| Formula | Space group | System | expt. | Functional | Ionization energy [eV] |
|---|---|---|---|---|---|
| α-CsSb(011) surface | No. 19 | - | - | DFT-r2SCAN | 2.10 |
| KLiBeF4(11-20) surface | No. 173 | - | - | DFT-r2SCAN | 8.36 |
| wurtzite GaP | P63mc | (10-10) surface | GaP (F-43m): ionisation energy 6 eV (approximate) | DFT-r2SCAN | 5.42 |
| SrNi4O8(0001) surface | No. 166 | - | - | DFT-r2SCAN | 2.23 |
| chalcopyrite MgGeAs2(110) surface | - | - | - | DFT-r2SCAN | 5.43 |
| AgZnInTe3(010) surface | No. 8 | - | - | r²SCAN+rVV10 | 5.30 |
| Tl4SI2 | Pbam | (041) surface | - | r²SCAN+rVV10 | 5.01 |
| GaAsS3(010) surface | No. 36 | - | - | r²SCAN+rVV10 | 5.74 |
| β-Na2S2(10-10) surface | No. 194 | - | - | r²SCAN+rVV10 | 3.27 |
| ordered In0.5Ga0.5As0.5P0.5(11-20) surface | No. 160 | - | - | DFT-r2SCAN | 5.13 |
| AgIn2AsTe2(001) surface | No. 119 | - | - | r²SCAN+rVV10 | 5.00 |
| rock-salt SnSe(100) surface | No. 225 | - | SnSe (orthorhombic (GeS-type, Pnma)): ionisation energy 4.92 eV ((100) face, XPS secondary cut-off) | r²SCAN+rVV10 | 4.02 |
| K2GeOS2(010) surface | No. 14 | - | - | DFT-r2SCAN | 4.12 |
| Sc3GaO6(21-34) surface | No. 148 | - | - | DFT-r2SCAN | 5.66 |
| CoCrO4(112) surface | No. 63 | - | - | DFT-r2SCAN | 6.71 |
| Sc4Zr3O12(112) surface | No. 2 | - | - | DFT-r2SCAN | 6.72 |
| ZnAlSbTe(11-20) surface | No. 160 | - | - | r²SCAN+rVV10 | 5.24 |
| AlGeP(11-20) surface | No. 156 | - | - | DFT-r2SCAN | 5.20 |
| NaAlP(001) surface | No. 12 | - | - | DFT-r2SCAN | 2.54 |
| Mg3BN3 | P4/mmm | (110) surface | - | DFT-r2SCAN | 3.78 |
| CuIn3P2Te2(001) surface | No. 115 | - | - | r²SCAN+rVV10 | 5.66 |
| rock-salt CaS(100) surface | - | - | - | DFT-r2SCAN | 5.07 |
| CoF3(01-12) surface | No. 167 | - | - | DFT-r2SCAN | 8.73 |
| HgMoO4 | C2/c | (111) surface | - | DFT-r2SCAN | 7.69 |